compound & space group & case & observed & method & remark & result \\
\hline
Sc2Fe5CoB2 & P4/mbm & - & - & PBE & - & largest spin moment on one atom 1.810 μB \\
K2NaCr8O17 & Cm, monoclinic & - & - & PBE+U & - & largest spin moment on one atom 2.820 μB \\
ordered RuCl1.5Br1.5 & Pm, monoclinic & -0.5% (001) biaxial strain & - & PBE & doubtful & density of states within about 0.4 eV of the Fermi level 0.592 states/eV per atom \\
trigonal Te & P3_221, trigonal & uniaxial [0001] strain of +2.4% & unstrained Te (crystalline tellurium, P3121): highest zone-centre phonon 142 cm⁻¹ (Raman scattering) & PET-MAD-S 1.6 (machine-learned potential) & without LO-TO splitting & highest zone-center phonon frequency 135 cm⁻¹ \\
MgScV3O8 & Cc, monoclinic & - & - & PBE+U & - & volume 11.5 Å³ per atom \\
SnGe2Te3 & P-3m1 & -2% biaxial strain in the (0001) plane & - & PBEsol & - & energy relative to the unstrained cell 5.720 meV/atom; mean in-plane stress, positive in tension -1.594 GPa \\
Cs4CrPtF12 & R-3m, rhombohedral & - & - & PBE & - & formation energy -2.48 eV per atom \\
baddeleyite-type TaNO & - & uniaxial [100] strain of +2% & unstrained TaNO (P21/c): smallest direct gap 2.67 eV (powder, optical) & HSE06@PBE & - & calculated smallest direct gap 3.585 eV \\
Fe2RuNi & P2/m, monoclinic & lattice parameters set to Fe2CoNi values & - & SCAN & - & density of states within about 0.2 eV of the Fermi level 0.889 states/eV per atom; mean Fermi velocity 3.138 10⁵ m/s; spin polarisation near the Fermi level -10.43 %; largest spin moment on one atom 2.758 μB \\
Pb2SeTe & P3m1 & - & - & vdW-DF-C09 & - & formation energy -0.27 eV per atom \\
LaYO3 & P-3m1 & - & - & PBEsol & - & mean electron effective mass 1.03 electron masses \\
ordered AlP0.5Sb0.5 & P3m1, trigonal & - & - & PBEsol & - & bulk modulus 65 GPa \\